When monoclinic SrSnP₂O₈ (C2/c) is calculated with an optimally tuned hybrid (PBE-based, with a spin-orbit correction), the calculated excess of the least direct gap over the band gap, by the optimally tuned hybrid is 0.23 eV.
When MoPd7 (I4/mmm) is calculated with DFT-r2SCAN, the shear modulus is 77 GPa and the Young's modulus is 204 GPa.
We ran Boltzmann equation in r²SCAN on AlSb (F-43m) and found that its share of the lattice thermal conductivity that is tunnelling between modes at 300 K by the Boltzmann equation in r2SCAN is 0.41 %, its ratio of the best direction's lattice thermal conductivity to the worst's at 300 K by the Boltzmann equation in r2SCAN is 1.00, its lattice thermal conductivity in its worst direction at 300 K by the Boltzmann equation in r2SCAN is 61.35 W/(m K), its mean width of the phonons, as a share of their frequency, at 300 K by the Boltzmann equation in r2SCAN is 0.17 % and its mean lattice thermal conductivity in r2SCAN at 300 K is 61.35 W/(m K). Experimentally, it has a thermal conductivity of 0.57 W/(cm K) (cubic, 300 K).
When tetragonal Pd₅Fe₄ (I4/mmm) is calculated with DFT-r2SCAN, the ratio of the second-greatest to the greatest of the three principal plasma energies is 0.98, the share of sunlight that a flat surface absorbs is 34 %, the transmittance of daylight through a film 10 nm thick is 18 %, the plasmonic quality −ε1/ε2 at 633 nm is 0.26, the reflectance at 633 nm is 63 % and the contrast of the reflectance between polarisations at 633 nm is 6 points.
When monoclinic Ga₃RhCa₃ (C2/m) is calculated with DFT-r2SCAN, the density is 4.39 g/cm³, the energy above competing phases is 24 meV/atom, the cohesive energy is 3.50 eV/atom and the states at Fermi level is 0.60 per eV per atom.
We ran DFT-r2SCAN on NiAs-type MnSe (P63/mmc) and found that its calculated band gap is 1.1 eV. Measurements on MnSe (NaCl type, Fm-3m) find a band gap of 2.5 eV.
When the (001) facet of orthorhombic FeSc₃ (Cmcm) is calculated with DFT-r2SCAN, the work function is 3.0 eV.
When LiCd2GaS4 (I-42m) is calculated with DFT-r2SCAN, the shear modulus is 20 GPa and the Young's modulus is 53 GPa.
We ran DFT-HSE06 on monoclinic CdSiAsP (Cc) (carriers: holes) and found that its hole mass in HSE06, in the lightest direction is 0.17 mₑ, its hole mass in HSE06, in the heaviest direction is 0.71 mₑ, its assured density-of-states mass of the holes in HSE06 is 0.36 mₑ, its complexity factor of the holes in HSE06 is 1.2, its assured complexity factor of the holes in HSE06 is 1.2 and its least vertical distance from the holes' band to the next, near its edge, in HSE06 is 0.22 eV.
When tetragonal Zn₃CdSe₄ (I4̄2m) is calculated with r²SCAN+rVV10, the volume is 24 Å³ per atom.
When tetragonal GaFeTa₄ (P4/mmm) is calculated with DFT-r2SCAN, the formation energy is 0.0 eV per atom.
When the (20-21) surface of NaCu2Te2 (P-3m1) is calculated with r²SCAN+rVV10, the work function is 4.5 eV.
When orthorhombic Sc₄Sb₃S (Cmmm) is calculated with r²SCAN+rVV10, the bulk modulus is 78 GPa.
When tetragonal GaBe₂CuTe₄ (I4̄2m) is calculated with r²SCAN+rVV10, the lattice thermal conductivity along a at 300 K by the Boltzmann equation in r2SCAN is 22.54 W/(m K), the lattice thermal conductivity along b at 300 K by the Boltzmann equation in r2SCAN is 22.54 W/(m K), the lattice thermal conductivity along c at 300 K by the Boltzmann equation in r2SCAN is 18.94 W/(m K), the free path beyond which half of the heat is carried at 300 K by the Boltzmann equation in r2SCAN is 161.6 nm, the mean lattice thermal conductivity with one isotope of each element at 300 K by the Boltzmann equation in r2SCAN is 22.68 W/(m K) and the share of the heat-carrying phonons' scattering that is by four-phonon collisions at 300 K by the Boltzmann equation in r2SCAN is 11.3 %.
When the (101̄3) facet of trigonal GaPd₃Lu₂ (P3̄m1) is calculated with DFT-r2SCAN, the work function is 3.8 eV.
When trigonal Ga₅Nd₃SiO₁₄ (P3) is calculated with r²SCAN, of the electrons alone, at long wavelengths, the birefringence is 0.016 and the refractive index is 1.925.
When the (213̄0) facet of hexagonal ZnNi₃Mg₂ (P6₃/mmc) (non-spin-polarized) is calculated with DFT-r2SCAN, the work function is 4.0 eV.
When the (303̄1) facet of hexagonal NbThSi₃ (P6₃/mmc) is calculated with DFT-r2SCAN, the surface energy is 1.7 J/m².
We ran DFT-r2SCAN on trigonal ZrCdN₂ (P3m1) and found that its shear modulus is 60 GPa and its Young's modulus is 161 GPa.
When tetragonal CdTl₂GeTe₄ (I4̄2m) is calculated with DFT-HSE06, the complexity factor of the electrons in HSE06 is 2.7, the electron mass in HSE06, in the lightest direction is 0.34 mₑ, the electron mass in HSE06, in the heaviest direction is 0.34 mₑ, the least vertical distance from the electrons' band to the next, near its edge, in HSE06 is 0.67 eV, the assured complexity factor of the electrons in HSE06 is 1.9 and the assured density-of-states mass of the electrons in HSE06 is 0.51 mₑ.
When monoclinic SiTeS (C2/m) (temperature: 600, bands: hse06, doping: 19) is calculated with r²SCAN's bands fitted to HSE06's (with spin-orbit coupling), the band gap of the bands used, in HSE06 with spin-orbit coupling, negative for an overlap is 2.47 eV.
We ran DFT-HSE06 on Ba6Ga2O8(O2) (I4/m) and found that its calculated least direct gap is 4.30 eV and its calculated band gap with spin-orbit coupling is 4.19 eV.
When rhombohedral Al₃Fe₈ (R3̄m) is calculated with phonons alone in PBEsol, with the spins held in order, at 300 K, the phonon-limited mean free path of electrons at 300 K is 9.6 nm and the phonon-limited resistivity at 300 K is 19.23 μΩ cm.
We ran DFT-r2SCAN on Nb3Ir (Pm-3n) and found that its volume is 17 Å³ per atom. Experiment gives it a volume of 16.92 Å³/atom (diffraction).
When AgAsSe2 (R-3m) is calculated with rev-vdW-DF2, the net magnetic moment is 0.0 μB per atom.
We ran Boltzmann equation in the hybrid HSE06, with Sb's mass set to 74.9 on tetragonal Al₃CuSb₂Te₂ (P4̄m2) (temperature: 300, grain: 20, mass of: Sb, mass: 74.9) and found that its share of the lattice thermal conductivity that is tunnelling between modes at 300 K by the Boltzmann equation in HSE06, with one element's mass changed is 0.47 %, its share of the heat-carrying phonons' scattering that is by four-phonon collisions at 300 K by the Boltzmann equation in HSE06, with one element's mass changed is 16.4 %, its free path beyond which half of the heat is carried at 300 K by the Boltzmann equation in HSE06, with one element's mass changed is 118.8 nm, its lattice thermal conductivity along a at 300 K by the Boltzmann equation in HSE06, with one element's mass changed is 14.01 W/(m K), its lattice thermal conductivity along b at 300 K by the Boltzmann equation in HSE06, with one element's mass changed is 14.01 W/(m K) and its lattice thermal conductivity along c at 300 K by the Boltzmann equation in HSE06, with one element's mass changed is 6.97 W/(m K).
When orthorhombic Sc₃Se₂S (Immm) is calculated with r²SCAN, from the optical spectrum, the plasma energy of the free electrons is 4.53 eV.
When CsAcNb2O7 (P4/mmm) is calculated with DFT-HSE06, the lattice thermal conductivity along a at 300 K by the Boltzmann equation in HSE06 is 4.01 W/(m K), the lattice thermal conductivity along b at 300 K by the Boltzmann equation in HSE06 is 4.01 W/(m K), the lattice thermal conductivity along c at 300 K by the Boltzmann equation in HSE06 is 0.81 W/(m K), the free path beyond which half of the heat is carried at 300 K by the Boltzmann equation in HSE06 is 3.2 nm, the mean lattice thermal conductivity with one isotope of each element at 300 K by the Boltzmann equation in HSE06 is 2.95 W/(m K) and the share of the heat-carrying phonons' scattering that is by four-phonon collisions at 300 K by the Boltzmann equation in HSE06 is 16.3 %.
When Na4Zn3S5 (Pnma) is calculated with DFT-r2SCAN, the volume is 20 Å³ per atom.
We ran DFT-r2SCAN on rhombohedral ZrHf₃C₂ (R3̄m) and found that its volume is 17 Å³ per atom.
We ran DFT-r2SCAN on the (201) facet of cubic PtPbTe (P2₁3) and found that its surface energy is 0.6 J/m².
We ran DFT-HSE06 on orthorhombic ZnSiAsP (I2₁2₁2₁) and found that its calculated least direct gap is 1.84 eV.